- ordered Ga0.5Al0.5As (space group P-4m2): HSE06@PBE calculated smallest direct gap 1.905 eV
- Au3Ag2 (space group P-3m1), same cell size and shape as Au3In2: r2SCAN electronic density of states near the Fermi level (within about 0.2 eV) 0.269 states/eV per atom
- Mn6GaSn (space group P-6m2): LDA (remark: doubtful: it includes the strain energy of another functional's geometry) ΔH_f 0.14 eV/atom
- gallium telluride, isolated sheet: RPBE+D3+SOC E_vac − E_VBM 5.03 eV
- MnFeNi6 (space group P4/mmm), same cell size and shape as MnFePd6: LDA magnetic moment 1.29 μB/atom
- antifluorite potassium selenide (space group Fm-3m), biaxially strained by +3% in the (001) plane: PBEsol (remark: doubtful) harmonic mean of the directional hole effective masses 2.921 mₑ
- ordered Ge0.5Si0.5O2 (space group P63), under 9 GPa: PBE calculated band gap 4.52 eV
- Pt7Cu3 (space group C2): EAM (force field) Hill shear modulus 49.71 GPa, aggregate Young's modulus Y (VRH) 138.1 GPa
- InGa2AlO6 (space group R3), +1% biaxial strain in (0001), no Poisson relaxation: PW91 harmonic mean of the directional hole effective masses 1.753 mₑ
- GeSb2Se2Te2, isolated sheet: r2SCAN calculated band gap 0.37 eV
- Hf5Nb3C8 (space group P4mm): PW91 (remark: doubtful: it includes the strain energy of another functional's geometry) ΔH_f -0.87 eV/atom
- ZrV5CN5 (space group P3m1), biaxially strained by +1% in the (0001) plane: GFN1-xTB (tight binding) (remark: doubtful: it relaxed to a cell whose proportions differ from the given one's by over 8%) strain-induced change in total energy 3.577 meV atom⁻¹, average in-plane normal stress (+ tensile, − compressive) 4.009 GPa
- HfTiN (space group Cmmm), under uniaxial strain of -0.5% in the [100] direction: PBEsol calculated band gap 0.00 eV
- Hg3S2Se (space group P3m1): Stillinger-Weber (force field) mean atomic volume 26.1 Å^3/atom
- ilmenite CdTiO3 (space group R-3), +1% biaxial strain in the (0001) plane: PBEsol (remark: without LO-TO splitting) highest optical phonon frequency at Γ 665 cm⁻¹; vs experiment: unstrained CdTiO3 (R-3): highest zone-centre phonon = 694 cm⁻¹ (powder, Raman spectroscopy)
- NiCu2Al (space group R-3m): PET-OMat-S (machine-learned potential) lowest ω_opt(Γ) (< 0 if imaginary) 93.49 cm⁻¹